## MgSc2Zn3 (P4/mmm, #123)
DFT-r2SCAN results
volume per atom: 18 Å3/atom

## MgGa2H2F6 (C2/m)
r²SCAN+rVV10 results
volume per atom: 11 Å3/atom

## Bi7La3 (Cmmm, #65)
DFT-r2SCAN results
volume per atom: 32 Å3/atom

## Mo2O7Y2 (Fd-3m, #227)
r²SCANh results
volume per atom: 12 Å3/atom
experiment: volume = 12.17 Å³/atom (diffraction)

## Au3InRb2 (Pmma, #51)
DFT-r2SCAN results
volume per atom: 29 Å3/atom

## MgO5Sn2 (Cmcm, #63)
HSE06+D3 results
volume per atom: 13 Å3/atom

## HN2P (P212121, #19)
r²SCAN+rVV10 results
volume per atom: 9 Å3/atom

## Ti2Ag5 (I4/mmm)
DFT-r2SCAN results
volume per atom: 17 Å3/atom